nitrogen (N) [No. 167], +3.6% shear strain between [1-100] and [11-20]
functional: GW (G0W0@r2SCAN)
calculated band gap: 13.53 eV
expt.: N2 (Pa-3): optical gap = 8.5 eV (film, 6 K, VUV absorption)

AlFe<sub>14</sub>Mn [No. 65], +1.5% uniaxial strain along [001], other dimensions held
functional: PBEsol
net magnetic moment μ: 1.92 μ_B/atom

FInSe [No. 12]
functional: vdW-DF-cx
V/N: 21.5 Å³/atom

Pd<sub>9</sub>V<sub>7</sub> [No. 139]
functional: PBEsol+DMFT
largest long-lived d-shell local moment in the paramagnetic state: 0.793 μ_B
highest instantaneous on-site magnetic moment of the d electrons: 2.143 μ_B
quasiparticle mass renormalisation: 1.612

C<sub>4</sub>H<sub>5</sub>BrN<sub>2</sub>O [No. 2]
functional: rVV10
remark: without LO-TO splitting
highest-frequency Γ mode without LO–TO splitting: 3489 cm-1

Br<sub>5</sub>Cs<sub>2</sub>Sc [No. 123]
functional: HSE12s
V/N: 41.8 Å³/atom

Fe<sub>3</sub>Si<sub>2</sub> [No. 166]
functional: AM05
DOS within ~0.2 eV of E<sub>F</sub>: 0.738 states/eV per atom
spin polarisation near the Fermi level: -54.86 %
highest spin moment of any atom: 1.566 μ_B

NbO<sub>6</sub>VZn [No. 8]
functional: r2SCAN
V/N: 11.6 Å³/atom

CdHg<sub>2</sub>MgS<sub>4</sub> [No. 25]
functional: r2SCAN
calculated minimum direct band gap: 1.048 eV

ordered PtGe<sub>0.5</sub>Sn<sub>0.5</sub> [No. 43]
functional: OFR2
calculated band gap: 0.00 eV

TaWIr6 [P-6m2]
functional: LAK
remark: doubtful: it includes the strain energy of another functional's geometry
formation energy: -0.57 eV atom⁻¹

AuCu3 [Pmm2]
functional: r2SCAN
Debye characteristic temperature from elastic data: 263.9 K
expt.: AuCu3 (Pm-3m): Debye temperature = 285 K (calorimetric, low-temperature limit)

AsAuZn [No. 186]
functional: PBEsol
remark: without LO-TO splitting
highest-frequency Γ mode without LO–TO splitting: 232 cm-1

CoNi<sub>3</sub>Ru<sub>6</sub> [No. 99], -3.6% biaxial strain in the (001) plane
functional: PET-OMat-S (machine-learned potential)
E<sub>strained</sub> − E<sub>unstrained</sub>: 39.65 meV per atom
mean in-plane stress σ<sub>∥</sub> (positive = tensile): -15.21 GPa

MoCo3 [I4/mmm], on the lattice of CrCo3
functional: r2SCAN
DOS within ~0.2 eV of E<sub>F</sub>: 0.577 states/eV per atom
average band velocity magnitude at E<sub>F</sub>: 3.758 10⁵ m/s
spin polarisation near the Fermi level: -3.42 %
highest spin moment of any atom: 1.248 μ_B

SC16 gallium arsenide, -4.5% uniaxial strain along [111], other dimensions held
functional: PBEsol
E<sub>strained</sub> − E<sub>unstrained</sub>: 17.88 meV per atom
uniaxial stress (tension positive): -6.371 GPa

Ta3VCrN5 [R3m]
functional: PBEsol
DOS within ~0.2 eV of E<sub>F</sub>: 0.502 states/eV per atom
spin polarisation near the Fermi level: -1.01 %
highest spin moment of any atom: 1.734 μ_B

BiNiO3 [R3m]
functional: PBEsol
remark: doubtful
V/N: 11.2 Å³/atom

zinc sulfide (ZnS) [No. 156], -2.4% biaxial strain in the (11-20) plane
functional: r2SCAN
length of lattice vector a: 3.761 angstrom
c-axis lattice parameter: 30.37 angstrom
mass per unit volume: 4.257 g/cm3
average nearest-neighbor distance ⟨d<sub>NN</sub>⟩: 2.303 angstrom
shortest S–X distance (X in the first shell): 2.299 angstrom
largest S–ligand distance in the first coordination shell: 2.323 angstrom
expt.: unstrained ZnS (wurtzite 2H, P63mc): density = 4.09 g/cm³ (X-ray density)

Bi<sub>3</sub>CrS<sub>2</sub>Se<sub>6</sub> [No. 12], on the lattice of CrSb3Se6S2
functional: vdW-DF2
net magnetic moment μ: 0.15 μ_B/atom

CeCoIrSi<sub>2</sub> [No. 5]
functional: MACE-MPA-0 (machine-learned potential)
V/N: 16.2 Å³/atom

Fe<sub>3</sub>Ni<sub>12</sub>Pd [No. 123]
functional: r2SCAN
formation energy: -0.09 eV atom⁻¹

Ge<sub>2</sub>Si<sub>2</sub>TaTi [No. 22]
functional: r2SCAN+SOC
V/N: 15.0 Å³/atom

IrV<sub>5</sub> [No. 65]
functional: r2SCAN
DOS within ~0.2 eV of E<sub>F</sub>: 0.735 states/eV per atom

stannite Cu2CdGeSe4 [I-42m], +2.4% uniaxial strain along [110]
functional: r2SCAN
length of lattice vector a: 5.849 angstrom
c-axis lattice parameter: 10.90 angstrom
mass per unit volume: 5.595 g/cm3
average nearest-neighbor distance ⟨d<sub>NN</sub>⟩: 2.443 angstrom
shortest Cu–X distance (X in the first shell): 2.413 angstrom
largest Cu–ligand distance in the first coordination shell: 2.425 angstrom
expt.: unstrained Cu2CdGeSe4 (tetragonal stannite, I-42m): a = 5.748, c = 11.053 Å (diffraction); unstrained Cu2CdGeSe4 (α, stannite type, I-42m): density = 5.45 g/cm³

C<sub>34</sub>H<sub>20</sub>F<sub>4</sub>O<sub>2</sub> [No. 2], at 6 GPa
functional: PBEsol+D3(BJ)
remark: doubtful
electron effective mass m*: 1.91 m_e

GaNNb<sub>3</sub> [No. 63]
functional: optB88-vdW
calculated band gap: 0.00 eV

Mo<sub>15</sub>Nb [No. 221]
functional: HSE06
V/N: 15.5 Å³/atom

BaBiBrCa [No. 166], -4.5% uniaxial strain along [1-100]
functional: r2SCAN
orientationally averaged effective hole mass (harmonic average): 1.154 m_e
E<sub>strained</sub> − E<sub>unstrained</sub>: 7.645 meV per atom
uniaxial stress (tension positive): -1.283 GPa

Al<sub>6</sub>NbW<sub>2</sub> [No. 21]
functional: PET-MAD-S 1.6 (machine-learned potential)
V/N: 15.6 Å³/atom

CdI2-type zirconium ditelluride, +1% uniaxial strain along [11-20]
functional: LDA
DOS within ~0.2 eV of E<sub>F</sub>: 0.312 states/eV per atom
average band velocity magnitude at E<sub>F</sub>: 4.287 10⁵ m/s

ScCuO3 [R-3c]
functional: WC
calculated band gap: 0.00 eV